Computed values

TiNF (F-43m) / rSCAN / cell volume per atom: 9.7 A^3/atom
In2GaAlP4 (I-4), +2% biaxial strain in the (100) plane / PET-MAD-S 1.6 (machine-learned potential) / strain-induced change in total energy: 5.875 meV per atom / mean in-plane stress σ_∥ (positive = tensile): 1.971 GPa
CdBr2 (cadmium(II) bromide), free-standing 2D crystal / LDA / E_vac − E_VBM: 7.43 eV
MgZnO2 (P3m1), +3% biaxial strain in the (0001) plane, other dimensions held / rigid-ion Morse (force field) / strain-induced change in total energy: 19.35 meV per atom / mean in-plane stress σ_∥ (positive = tensile): 8.117 GPa
LiCuS (P6_3/mmc), (0001) in-plane biaxial strain of +3% / PBE / a: 3.994 angstrom / c lattice constant: 6.781 angstrom / calculated density: 3.635 g/cm³ / mean nearest-neighbour (NN) spacing: 2.491 angstrom / d_min(S–first shell): 2.306 angstrom / longest S–neighbour distance in the first coordination sphere: 2.306 angstrom
Ag2CuSn (P3m1) / MACE-MPA-0 (machine-learned potential) (remark: without LO-TO splitting) / highest phonon wavenumber at q = 0 (without LO–TO splitting): 181 cm^-1
Co2NiGaN (P4/mmm) / BLYP / mean density of states in a window of roughly ±0.2 eV centred on E_F: 0.717 states/eV per atom / spin polarization near E_F: -35.75 % / largest local spin magnetic moment μ_spin: 0.833 Bohr magnetons
Nd2CuO4 (I4/mmm), +1.5% uniaxial strain along [100] / PET-OMat-S (machine-learned potential) / cell volume per atom: 14.0 A^3/atom; vs measured: unstrained Nd2CuO4 (I4/mmm): volume 13.57 Å³/atom (293 K, diffraction)
PbHgS2 (P3m1) / r²SCAN (remark: doubtful) / computed E_gap: 0.95 eV
ordered Cd0.25Zn0.75O (Pm), +3% biaxial strain in (001), no Poisson relaxation / r²SCAN / conduction-band effective mass: 0.13 mₑ
GaAl2InO6 (Cm) / PBE / a: 12.25 angstrom / b-axis length: 3.055 angstrom / c lattice constant: 6.059 angstrom / calculated density: 5.074 g/cm³ / mean nearest-neighbour (NN) spacing: 1.891 angstrom / β (conventional cell): 105.1 degrees
InSbPAs (Pmm2) / PBE / mean density of states in a window of roughly ±0.2 eV centred on E_F: 0.276 states/eV per atom
ZnHgAsBr (R3m) / r²SCAN / formation enthalpy: -0.38 eV per atom
ordered W0.5Mo0.5 (P4/mmm), lattice parameters set to WRu values / PBE / mean density of states in a window of roughly ±0.2 eV centred on E_F: 1.125 states/eV per atom / average Fermi velocity: 5.053 10⁵ m/s
CsSnI2Br perovskite (P4/mmm), atomic ordering with Pmmm symmetry / r²SCAN / computed E_gap: 0.44 eV; vs measured: CsSnI2Br (phase not stated): optical gap 1.37 eV (Tauc plot)
NbW2Mo (Imm2), strained +3.6% in shear between [001] and [100] / PBE / mean nearest-neighbour (NN) spacing: 2.713 angstrom / d_min(W–first shell): 2.705 angstrom / longest W–neighbour distance in the first coordination sphere: 2.844 angstrom
ZnIn2GeO6 (P-6m2) / LDA (remark: doubtful: it includes the strain energy of another functional's geometry) / formation enthalpy: -1.84 eV per atom
wurtzite AlN (P63mc) / HSE06@PBE / computed E_gap: 5.39 eV; vs measured: band gap 6.2 eV (adamantine, 300 K)
In3Ga2AlP6 (Cm), +0.75% biaxial strain in the (001) plane / LDA / a: 20.83 angstrom / b-axis length: 4.000 angstrom / c lattice constant: 6.860 angstrom / calculated density: 4.303 g/cm³ / mean nearest-neighbour (NN) spacing: 2.392 angstrom / d_min(Al–first shell): 2.362 angstrom
Pd2NCl (P-4m2), lattice parameters set to Pt2NCl values / PBEsol / polycrystalline shear modulus in the Voigt-Reuss-Hill approximation: 26.21 GPa / E_VRH: 73.18 GPa / elastic tensor component C11: 180.7 GPa / elastic tensor component C12: 51.63 GPa / elastic tensor component C13: 94.59 GPa / elastic tensor component C33: 250.7 GPa
In2GaAs2Sb (P3m1) / LDA / cell volume per atom: 28.1 A^3/atom
Nb3RuCN2 (I4mm) / PBE / mean density of states in a window of roughly ±0.2 eV centred on E_F: 0.597 states/eV per atom
CoCO3 (R-3c) / CHGNet 0.3.0 (machine-learned potential) / polycrystalline shear modulus in the Voigt-Reuss-Hill approximation: 5.27 GPa / E_VRH: 15.30 GPa / Poisson's ratio (Voigt–Reuss–Hill average): 0.451 / aggregate compressional wave velocity V_P: 3.808 km/s / transverse acoustic velocity v_T in polycrystalline form: 1.138 km/s / Debye temperature from elastic constants: 181.0 K
HfSnSSe3, free-standing 2D crystal, in-plane strain: +3%, biaxial / PBEsol / mean nearest-neighbour (NN) spacing: 2.579 angstrom / distance between the outermost atomic planes: 3.069 angstrom / d_min(Sn–first shell): 2.606 angstrom
WMo2S6 (P3m1), -1% strain applied along the [11-20] axis / GFN1-xTB (tight binding) (remark: doubtful: it relaxed to a cell whose proportions differ from the given one's by over 8%) / directionally averaged hole effective mass (harmonic mean): 0.787 mₑ / strain-induced change in total energy: 0.868 meV per atom / tension-positive uniaxial stress: -1.637 GPa
ordered ZnS0.5Se0.5 (P3m1) / Stillinger-Weber (force field) / cell volume per atom: 21.4 A^3/atom
hexagonal gallium(III) nitride, strained +3% in shear between [1-100] and [0001] / PBEsol / mean nearest-neighbour (NN) spacing: 1.941 angstrom / d_min(Ga–first shell): 1.940 angstrom / longest Ga–neighbour distance in the first coordination sphere: 1.953 angstrom
Ti3Co3Ge2Si (P-6) / r²SCAN / a: 6.057 angstrom / c lattice constant: 3.750 angstrom / calculated density: 6.883 g/cm³ / mean nearest-neighbour (NN) spacing: 2.405 angstrom / d_min(Si–first shell): 2.295 angstrom / longest Si–neighbour distance in the first coordination sphere: 2.569 angstrom
GaAl2N3 (Immm), -0.8% uniaxial strain along [100] / PBEsol / longest N–neighbour distance in the first coordination sphere: 2.081 angstrom / mean transverse normal strain: 0.145 %
W2Ta3 (Fmmm) / r²SCAN / longest W–neighbour distance in the first coordination sphere: 3.235 angstrom
SnS2 (tin(IV) sulfide), free-standing 2D crystal / r²SCAN (remark: without LO-TO splitting) / highest phonon wavenumber at q = 0 (without LO–TO splitting): 360 cm^-1
BeZnS2 (R3m), +2% biaxial strain in the (0001) plane / PBE+U (remark: doubtful) / conduction-band effective mass: 0.24 mₑ